Calculated properties

With r²SCAN, we obtain for C54 TiGe2 in Fddd a volume of 15.8 Å³/atom. Experiment gives it a volume of 15.97 Å³/atom (diffraction).